When ZrRuFePb in F-43m is calculated with r2SCAN meta-GGA, the lowest zone-centre optic mode frequency (negative when imaginary) is 163.1 cm^-1.

When Ga3LaRh in I4mm is calculated with r2SCAN meta-GGA, the lowest zone-centre optic mode frequency (negative when imaginary) is 69.07 cm^-1.

When TlPS2Se2 in P1 is calculated with r2SCAN meta-GGA, the lowest zone-centre optic mode frequency (negative when imaginary) is 53.51 cm^-1, the orientationally averaged electronic relative permittivity εr,∞ is 7.253 and the isotropically averaged refractive index n(λ → ∞) is 2.693.

We ran DFT-LDA on B4P3Sb in P3m1 (uniaxial [1-100] strain of +1%) and found that its lowest zone-centre optic mode frequency (negative when imaginary) is 109.1 cm^-1.

In experiments on unstrained CaP2Zn2 (P-3m1), the thermal conductivity is 3.3 W/(m K) (295 K, experimental lattice thermal conductivity). We ran DFT (PBEsol) on CaP2Zn2 in P-3m1 (uniaxial [11-20] strain of +1.5%) and found that its lowest zone-centre optic mode frequency (negative when imaginary) is 87.43 cm^-1, its direction-averaged lattice contribution to the thermal conductivity at 300 K is 6.577 W/(m·K), its κL perpendicular to c at 300 K is 7.318 W/(m·K), its c-axis phonon thermal conductivity κph at T = 300 K is 5.094 W/(m·K) and its Tr(κL)/3 at 300 K with zero isotopic mass variance is 6.789 W/(m·K).

When Sn4Si3C in P3m1 is calculated with DFT-LDA, the lowest zone-centre optic mode frequency (negative when imaginary) is 46.07 cm^-1.

We ran DFT (PBEsol) on As3Y2Zr in I4/mmm and found that its lowest zone-centre optic mode frequency (negative when imaginary) is 81.59 cm^-1.

When Cs3Po2Se2Ta in Fmm2 is calculated with DFT (PBEsol), the lowest zone-centre optic mode frequency (negative when imaginary) is 25.88 cm^-1.